wurtzite MgTe (P6₃mc, No. 186)
functional: DFT (PBE)
V/N: 34.5 Å^3/atom
observed: volume 33.00 Å³/atom (diffraction)